PBEsol predicts that GeO2 (I4/m) has a volume of 11.5 Å³ per atom. In experiments on GeO2 (P42/mnm), the volume is 9.23 Å³/atom (diffraction).
PBEsol+DMFT predicts that MgMnO₆PbZn (R3) has a largest lasting moment of a d shell in the paramagnet of 2.971 μB and a largest instantaneous moment of a d shell of 3.176 μB.
LDA gives HfS₂Se₄Ti₂ (P3m1) a volume of 20.4 Å³ per atom.
LDA predicts that CdS₃SeZn₃ (P3m1) has a formation energy of -0.76 eV per atom.
r2SCAN predicts that TaNb2Ni2Al7 (Cm) (-3% uniaxial strain along [010]) has a longest distance from Al to its first shell of neighbours of 3.024 Å and a mean transverse strain of 0.655 %.
MS2 gives WMoO6 (R3m) (-1.5% biaxial strain in the (0001) plane, other dimensions held) a computed band gap of 2.13 eV.
HISS gives C6H6S6 (P21/c) a mean electron effective mass of 1.45 electron masses.
PET-OMat-S+D3(BJ) (machine-learned potential) predicts that C₁₆H₁₂N₈Te₂ (P1̄) has a lowest optical phonon at the zone centre (negative if imaginary) of 45.64 cm⁻¹.
HSE06 predicts that Ag₂CaGeS₄ (I4̄2m) (uniaxial strain ∥ [001]: -1.5%) has a mean transverse strain of 0.375 %.
r2SCAN predicts that Ca₂CuF₈ (C2/m) (biaxially strained by +1% in the (010) plane) has a net magnetic moment of 0.09 μB per atom.
vdW-DF-cx gives Br₂Cl₄Rb₂Te (I4/mmm) a formation energy of -1.49 eV per atom.
v2-sregTM predicts that CoPtY₂ (P4/mmm) has a net magnetic moment of 0.18 μB per atom.